Compound; Symmetry; System; observed; Theory; Remark; Result
tetragonal Th₅PSe₄; I4/mmm, #139; -; -; r2SCAN+rVV10; -; "density 9.71 g cm⁻³; decomposition energy (negative if stable) 18 meV per atom; crystal binding energy relative to isolated atoms 6.36 eV/atom; DOS(E_F) 0.64 per eV per atom"
K2NiF4-type Sr₂HfO₄; -; -; -; DFT-r2SCAN; -; bulk modulus K 133 GPa
(0 1 0) monoclinic CuGeSiP₃ surface; Cm, #8; -; -; DFT-PBEsol; -; E_surf 0.85 J/m^2
rhombohedral ZnMnTi₂O₆ (zinc manganese titanium oxide); R3, #146; -; -; r2SCAN+U; -; "density 4.88 g cm⁻³; decomposition energy (negative if stable) 9 meV per atom"
Sc6IrO12; R-3; (0001) surface; -; HSE06, as a correction to r2SCAN+rVV10; -; "ionization energy (HSE06) 7.45 eV; hybrid-functional (HSE06) electron affinity at the most stable facet 5.34 eV"
(12-31) langasite-type Sr₃Ga₃TaSi₂O₁₄ surface; -; -; -; DFT-r2SCAN; -; E_surf 1.33 J/m^2
tetragonal CaIrP (calcium iridium phosphide); I4₁md, #109; -; -; DFT-r2SCAN; -; volume 19.1 Å³/atom
tetragonal Hf₄TaN₄ (hafnium tantalum nitride); I4/m, #87; (0 0 1) surface; -; DFT-r2SCAN; -; E_surf 1.78 J/m^2
tetragonal Sc₂IrO₆ (scandium iridium oxide); P4₂/mnm, #136; -; -; DFT-HSE06; -; calculated band gap E_g 1.52 eV
hexagonal Re₂N (rhenium nitride); P6₃/mmc, #194; -; -; DFT (LDA); -; volume 11.1 Å³/atom
(01-12) rhombohedral Ba₂SrTeO₆ surface; R-3, #148; -; -; DFT-r2SCAN; "from the mean of two faces 0.7 eV apart; about 1.2 eV less on a face of like energy"; "electron affinity (semilocal DFT) 0.59 eV; depth of the valence band maximum below the vacuum level in semilocal DFT 4.85 eV"
tetragonal Sr₃Fe₂O₇ (strontium iron oxide); I4/mmm, #139; -; -; r2SCAN+U; -; ΔE_f -2.40 eV/atom
orthorhombic GaTaO₄ (gallium tantalum oxide); Pnc2, #30; -; GaTaO4 (P2/c): band gap = 4.61 eV (powder, diffuse reflectance); DFT-HSE06; -; calculated band gap E_g 5.08 eV
orthorhombic LiGe₃P₃; Pmc2₁, #26; -; -; the study of doping limits (r2SCAN, against HSE06's band edges); -; "n-type pinning energy below the CBM 0.27 eV; p-type doping limit above the VBM 0.54 eV"
orthorhombic Hf₃AlN (hafnium aluminum nitride); Cmcm, #63; (1 3 0) surface; -; DFT-r2SCAN; -; E_surf 1.95 J/m^2
orthorhombic Ba₂YGaTe₅ (barium yttrium gallium telluride); Cmc2₁, #36; -; -; HSE06 with spin-orbit coupling where it matters, averaged at 300 K, over all directions; -; HSE06 mean hole effective mass m_h* 0.54 m_0
monoclinic Hf₂Ti₃Ge₄ (hafnium titanium germanide); P2₁/c, #14; (3 0 -2) surface; -; DFT-r2SCAN; -; E_surf 1.96 J/m^2
orthorhombic Ba₂ZnAs₂ (barium zinc arsenide); Ibam, #72; -; -; the study of doping limits (r2SCAN, against HSE06's band edges); -; "n-type pinning energy below the CBM 0.21 eV; p-type doping limit above the VBM -0.28 eV; lower of the two doping limits, each measured into the gap from its band edge -0.28 eV"
Th2GeI2; R-3m; -; -; r2SCAN+D4; -; net spin moment 0.00 Bohr magnetons per atom
stannite-type Cu₂HgSiTe₄; -; -; -; r2SCAN+rVV10, from the elastic constants; -; "polycrystalline P-wave velocity V_P 3.69 km/s; v_t (polycrystal) 1.91 km/s; Θ_D (elastic) 209 K"
AlGeP; P3m1; -; -; r2SCAN+rVV10; -; net spin moment 0.00 Bohr magnetons per atom
DyFeO₃ orthoferrite; -; -; highest zone-centre phonon = 639.4 cm⁻¹ (powder, 80 K, Raman); harmonic phonons (r2SCAN+U, with PBEsol+U's Born charges); -; "r2SCAN+U frequency of the lowest zone-center optical mode (imaginary reported as negative) 80 1/cm; highest Γ-point phonon frequency without LO-TO splitting (r2SCAN+U) 654 1/cm; lowest phonon frequency at cell-doubling wave vectors (r2SCAN+U, negative if imaginary) 67 1/cm; r2SCAN+U most negative phonon frequency (0 if no imaginary modes) 0 1/cm; highest r2SCAN+U phonon frequency 655 1/cm; mean phonon wavenumber at the r²SCAN+U level 330 1/cm"
orthorhombic CrVO4; Cmcm; start: r²SCAN; -; spin-polarised G0W0 from r2SCAN (with PBEsol+U's spin-orbit coupling added); -; "E_g (r²SCAN+G₀W₀+SOC) 3.10 eV; energy separation between spin-up and spin-down conduction band minima from single-shot GW on r2SCAN with SOC 0.00 eV; spin-orbit-corrected offset of the lowest empty d level above E_C in single-shot GW starting from r2SCAN 0.00 eV"
orthorhombic TiMoB₂ (titanium molybdenum boride); Amm2, #38; (1 1 1) surface, slab: large; -; RPBE; -; ΔE_O (RPBE) -1.545 eV
rhombohedral Mn₃Fe₃Si₂ (manganese iron silicide); R3m, #160; -; -; DFT-r2SCAN; -; "shear elastic modulus 44 GPa; Young's modulus 120 GPa"
CaZn(CO3)2; R-3; -; -; DFT-r2SCAN; -; volume 10.7 Å³/atom
(0 1 1) orthorhombic La-Ru compound La₃Ru surface; Pnma, #62; -; -; DFT-r2SCAN; -; E_surf 0.71 J/m^2
Yb3Ga5O12; Ia-3d; -; -; DFT-HSE06; -; "calculated minimum direct band gap 4.83 eV; calculated E_g^SOC 4.60 eV; density 7.75 g cm⁻³; decomposition energy (negative if stable) -32 meV per atom"
hexagonal Ti-Mn-Sn compound TiMnSn₄; P6₂22, #180; -; -; DFT-r2SCAN; -; volume 21.8 Å³/atom
tetragonal LuBiO₄ (lutetium bismuth oxide); P4/nbm, #125; -; -; DD-r2SCANH with spin-orbit coupling; -; DD-r2SCANH minimum direct gap minus fundamental gap 0.05 eV
monoclinic Gd₂GeO₅; P2₁/c, #14; neutral oxygen-site vacancy (VO); -; DFT-r2SCAN; -; vacancy-induced Δμ_tot 0.00 Bohr magnetons
monoclinic Pb₇Ti₁₆O₄₆(CO₂); C2/m, #12; -; -; B3LYP; -; calculated band gap E_g 2.55 eV